Calculated properties

Within PET-MAD-S 1.6 (machine-learned potential), BaZnSn2 in Cmcm is found to have a volume of 29.1 Å³/atom.
MgZrSn in P4/nmm was studied in r²SCAN, where its volume equals 22.2 Å³/atom.
TaTi3Mo2Pt2 in I4mm was studied in EAM (force field), where its volume equals 16.6 Å³/atom.
Within SevenNet-0 (machine-learned potential), RuNiPt4 in Amm2 is found to have a volume of 14.6 Å³/atom.
ZrSnO4 in Pmma was studied in r²SCAN, where its volume equals 12.5 Å³/atom.
Nb2Sn3S10 in C2/m was studied in r2SCAN+D3(BJ), where its volume equals 22.4 Å³/atom.
Within SevenNet-l3i5 (machine-learned potential), NaCu3ZrTe2S2 in Cmm2 is found to have a volume of 24.0 Å³/atom.
Au3AgZn4 in R-3m was studied in MACE-MPA-0 (machine-learned potential), where its volume equals 16.1 Å³/atom.
Within GGA-PBEsol, ordered AgInS0.5TeSe0.5 in C2 is found to have a volume of 29.0 Å³/atom.
Within GGA-PBEsol, SnSi4Ge4C in P1 is found to have a volume of 19.8 Å³/atom.
GeBi2S4 in R-3m was studied in rVV10, where its volume equals 25.1 Å³/atom.
Sr3V2O8 in R-3m was studied in PET-OMAD-S (machine-learned potential), where its volume equals 13.8 Å³/atom. Experimentally, it has a volume of 14.10 Å³/atom (diffraction).
Within MACE-MPA-0 (machine-learned potential), scheelite-type HfGeO4 is found to have a volume of 10.6 Å³/atom. Measurements on it find a volume of 10.34 Å³/atom (diffraction).
Zr4Pd3PtGe4 in Pm was studied in r²SCAN, where its volume equals 17.1 Å³/atom.
Within r²SCAN, BeSnPBi in Cc is found to have a volume of 24.7 Å³/atom.
Within GGA-PBEsol, TiNb3Co8Al4 in Pm-3m is found to have a volume of 12.6 Å³/atom.
Within rVV10, HfS2 in C2/m is found to have a volume of 23.0 Å³/atom.
Within GGA-PBEsol, MgLu3Rh3Cu2 in Amm2 is found to have a volume of 17.5 Å³/atom.
Within BEEF-vdW, ordered BaAgCuSe1.5S0.5 in Cm is found to have a volume of 25.0 Å³/atom.
La2Ni2Ga in Cmmm was studied in GGA-PBEsol, where its volume equals 20.6 Å³/atom.
AlW4 in I4/m was studied in HSE, where its volume equals 15.6 Å³/atom.
MnIr4 in I4/m was studied in PET-OMat-S (machine-learned potential) (remark: not the ground state), where its volume equals 14.1 Å³/atom.
Within r2SCAN+D3(BJ)-ATM, ordered Hf0.75Zr1.25O in Imm2 is found to have a volume of 15.7 Å³/atom.
Within PET-OMAD-S (machine-learned potential), Sc3GaAl2P6 in C222 is found to have a volume of 19.7 Å³/atom.
BaTiO3 in P2_1/m was studied in HSE, where its volume equals 19.3 Å³/atom. When BaTiO3 (R3m) is measured, the volume is 12.83 Å³/atom (diffraction).
PbZn2CdSSe3 in Pmm2 was studied in HSE, where its volume equals 27.3 Å³/atom.
Within r²SCAN, CrFePd2Pt4 in P4/mmm is found to have a volume of 14.7 Å³/atom.
Within GGA-PBEsol, AuAl in Pnma is found to have a volume of 17.1 Å³/atom.
Within r2SCAN+D3(BJ), Sn3PtS8 in R-3m is found to have a volume of 22.3 Å³/atom.
Within GGA-PBEsol, Ta6Nb5 in C2/m is found to have a volume of 17.6 Å³/atom.
Within MACE-MPA-0 (machine-learned potential), CoPdPt2Cu10 in Pm is found to have a volume of 12.9 Å³/atom.
Within PET-OMAD-S (machine-learned potential), B27 TiSi is found to have a volume of 14.5 Å³/atom.